Calculated properties

crystal	space group	case	functional	remark	result	expt.
α-CaF₂	-	-	WC	-	volume 13.2 Å³/atom	volume 13.58 Å³/atom (diffraction)
SnPtS₄	P2/m	free-standing 2D crystal, 2 monolayers	PBE+D3(BJ)	-	cleavage energy 0.44 J/m2	-
rhombohedral KNbO3	R3m	Ru substituting for Nb, 1 in 7	r2SCAN	-	lattice constant a 5.652 Å; lattice constant c 6.939 Å; mean distance from the doped site to its 3 nearest neighbours 1.898 Å; change in volume per atom -1.646 %	-
In4AlAs5	Cm	-	PBEsol	-	calculated gap between filled and empty levels 0.038 eV	-
MgZnNi₄O₈	I4̄	-	PBEsol	-	volume 9.8 Å³/atom	-
Sr2CrVO6	Fm-3m	neutral Sr vacancy, 40-atom cell, from the pure elements	PBE	doubtful	defect formation energy 5.70 eV	-
GeSi₃	Pmma	(110) facet, slab thickness 6.9 Å, H-passivated	SCAN	-	ionization energy 5.61 eV	-
Ge₂Sn₃SiN₈	Pm	In_Sn center (site 2 of 3), 1 in every 6 substituted	PBEsol	doubtful	net spin moment of the cell 0.494 μB; largest spin moment on one atom 0.137 μB	-
TaSiC₂	R3m	(112̄0) facet, 8.0-Å-thick slab	PBE	-	work function 4.12 eV	-
ThCr2Si2-type BaZn₂As₂	-	As_Zn⁰ center, 25-atom supercell	r2SCAN	-	density of states within about 0.4 eV of the Fermi level 0.158 states/eV per atom	-
HfN	P6₃/mmc	(101̄0) facet, 10.8-Å-thick slab	PBEsol	-	work function 3.80 eV	HfN (Fm-3m): work function 3.7 eV
PbSe	-	free-standing 2D crystal	optB88-vdW	-	ionization energy 4.64 eV	-
Ga3Al2N5	R3m	-	PBEsol	-	calculated widest gap near the Fermi level 2.295 eV; calculated gap between filled and empty levels 2.295 eV	Al0.4Ga0.6N (alloy, wurtzite, P63mc): band gap 4.22 eV (film, 295 K, optical transmission)
CuHfTiSb₃	Pmm2	Hf_Ti⁰ center, 24-atom cell, chemical potentials of the pure elements	LDA	doubtful: it includes the strain energy of another functional's geometry	defect formation energy -0.16 eV	-
LiC	Immm	B substituting for C, under -1.5% of biaxial strain in the (100) plane, 1 in 16	revPBE	-	net spin moment of the cell 1 μB; largest spin moment on one atom 0.348 μB	-
ZnSn₂O₅	Cmcm	(001) facet, 5.1-Å-thick slab	PBE	-	ionization energy 6.02 eV	-
Sc₂InN₃	Immm	-	PBE	-	calculated smallest direct gap 1.652 eV	-
MgO	-	-	PBE0@PBE	-	calculated widest gap near the Fermi level 7.328 eV; calculated gap between filled and empty levels 7.328 eV	band gap 7.8 eV (rock-salt, approximate)
TaVO₅	P2₁/m	(010) facet, 5.6-Å-thick slab	PBE+U	doubtful: it includes the strain energy of another functional's geometry	surface energy 0.53 J/m2	-
fluorite-type CoSi2	Fm-3m	-	PW91	-	density of states within about 0.2 eV of the Fermi level 0.342 states/eV per atom; mean Fermi velocity 7.521 10⁵ m/s	-
Sn₂SiGeO₈	Pm	-	PBE	-	mean electron mass 0.22 m_e	-
GeTi₃O₈	Immm	V_O⁰ center (site 1 of 3), 36-atom supercell	PBEsol	doubtful: the moment doesn't fit the electron count, so bands are partly filled on this k-mesh	net spin moment of the cell 1.167 μB; largest spin moment on one atom 0.178 μB	-
GeSiCSn	P3m1	-	SevenNet-0 (machine-learned potential)	-	volume 18.8 Å³/atom	-
PtHgPb₄	I422	(100) facet, 11.3-Å-thick slab	PET-OMat-S (machine-learned potential)	-	surface energy 0.29 J/m2	-